Within HSE, Al$_{2}$SSe$_{2}$ (space group I4$_{1}$md) is found to have a theoretical bandgap energy of 3.6 eV.
TaCoAl$_{5}$ (space group P4/mmm) was studied in PBEsol+DMFT, where its theoretical bandgap energy equals 0.0 eV.
Ni$_{5}$Al$_{6}$ (space group Immm) ((001) biaxial strain, ε$_{∥}$ = +2%, ε$_{⊥}$ = 0) was studied in vdW-DF-cx, where its theoretical bandgap energy equals 0.0 eV.
Within PBEsol+DMFT, Mn$_{2}$Zn$_{5}$Ga (space group Pbam) is found to have a theoretical bandgap energy of 0.0 eV.
Within LDA, Si$_{2}$CO$_{6}$ (space group C222) is found to have a theoretical bandgap energy of 5.8 eV.
NbO (space group Pm-3m) ([001]–[110] shear strain: +6.75%) was studied in N12-SX, where its theoretical bandgap energy equals 0.0 eV. In experiments on unstrained NbO (NaCl type, Pm-3m), the band gap is 0 eV (a metal, no gap).
PdCoNi2Si8 (space group R-3m) (at 6 GPa) was studied in HSE, where its theoretical bandgap energy equals 0.0 eV.
chalcopyrite AgGaS$_{2}$ (space group I-42d) was studied in SCAN+rVV10, where its theoretical bandgap energy equals 1.4 eV. When it is measured, the band gap is 2.7 eV (300 K, thermal gap).
Sc$_{4}$S$_{4}$TeSe (space group C2/m) was studied in HSE06+D3, where its theoretical bandgap energy equals 2.1 eV.
Within r²SCAN, Y$_{5}$NiSe$_{4}$ (space group I4/m) is found to have a theoretical bandgap energy of 0.0 eV.
Zr$_{2}$Mo$_{3}$WO$_{16}$ (space group P1) was studied in SCAN+rVV10, where its theoretical bandgap energy equals 3.4 eV.
Within GW (G0W0 from PBEsol), BaSi$_{4}$O$_{9}$ (space group P-6c2) is found to have a theoretical bandgap energy of 6.8 eV.
Within PBEsol+DMFT, CoCr$_{2}$Se$_{4}$ (space group C2/m) (+3% biaxial strain parallel to (001)) is found to have a theoretical bandgap energy of 0.0 eV.
Ag2MgSnSe2Te2 (space group C2) was studied in mBJ, where its theoretical bandgap energy equals 0.7 eV.
SrCu$_{2}$O$_{2}$ (space group I4$_{1}$/amd) ((100) biaxial strain, ε$_{∥}$ = +2%, ε$_{⊥}$ = 0) was studied in r²SCAN, where its theoretical bandgap energy equals 2.0 eV. Experimentally, unstrained SrCu2O2 (I41/amd) has a band gap of 3.3 eV (298 K).
Rh$_{2}$Mg$_{3}$ (space group P-3m1) (at the lattice parameters of Rh$_{2}$In$_{3}$) was studied in HSE, where its theoretical bandgap energy equals 0.0 eV.
Within HSE, MgAgCl$_{3}$ (space group R-3) is found to have a theoretical bandgap energy of 4.6 eV.
AuSnAs (space group C2) was studied in N12-SX, where its theoretical bandgap energy equals 0.4 eV.
TaWMoN3 (space group R3) (+0.75% uniaxial strain along [0001]) was studied in r²SCAN, where its theoretical bandgap energy equals 0.0 eV.
Within HSE03, Mg4Bi2N (space group I4/mmm) is found to have a theoretical bandgap energy of 0.0 eV.
Nb$_{3}$TeI$_{7}$ (space group P3m1) was studied in GLLB-SC, where its theoretical bandgap energy equals 1.0 eV.
C$_{2}$HCl$_{5}$ (space group Pnma) (pressure: 0.5 GPa) was studied in HSE06+D3, where its theoretical bandgap energy equals 6.3 eV.
SbGaF$_{6}$ (space group R-3) was studied in DD-r2SCANH, where its theoretical bandgap energy equals 7.1 eV.
C$_{10}$H$_{9}$N$_{3}$ (space group P-1) (pressure: 0.5 GPa) was studied in HSE06+D3, where its theoretical bandgap energy equals 3.5 eV.
Within HSE, HgAl$_{2}$Po$_{4}$ (space group I-4) ((001) biaxial strain, ε$_{∥}$ = +3%, ε$_{⊥}$ = 0) is found to have a theoretical bandgap energy of 0.8 eV.
Within DSH, AlGa$_{3}$S$_{4}$Br$_{4}$ (space group Cm) (at the lattice parameters of AlGa$_{3}$S$_{4}$I$_{4}$) is found to have a theoretical bandgap energy of 4.9 eV.
Within r²SCAN, CuInGe$_{2}$O$_{6}$ (space group R3) is found to have a theoretical bandgap energy of 0.0 eV.
Within TM, Ta$_{2}$Ru$_{4}$CoNi (space group P4/mmm) is found to have a theoretical bandgap energy of 0.0 eV.
AgHg2InS4 (space group Pmn21) was studied in r2SCANh+SOC, where its theoretical bandgap energy equals 0.9 eV.
C$_{4}$O$_{2}$Se$_{4}$ (space group P2$_{1}$/c) (pressure: 1.5 GPa) was studied in DD-RSH-CAM+SOC, where its theoretical bandgap energy equals 4.1 eV.
Within QSGW, Föppl-structure LiO (-4.5% biaxial strain parallel to (10-10)) is found to have a theoretical bandgap energy of 7.7 eV. Experimentally, unstrained LiO (P63/mmc) has an optical gap of 3.0 eV (powder, 295 K, UV/Vis diffuse reflectance).
Within TM, Pb$_{7}$Se$_{3}$Te$_{4}$ (space group R-3m) (uniaxial strain ε = -0.8% along [0001]) is found to have a theoretical bandgap energy of 0.7 eV.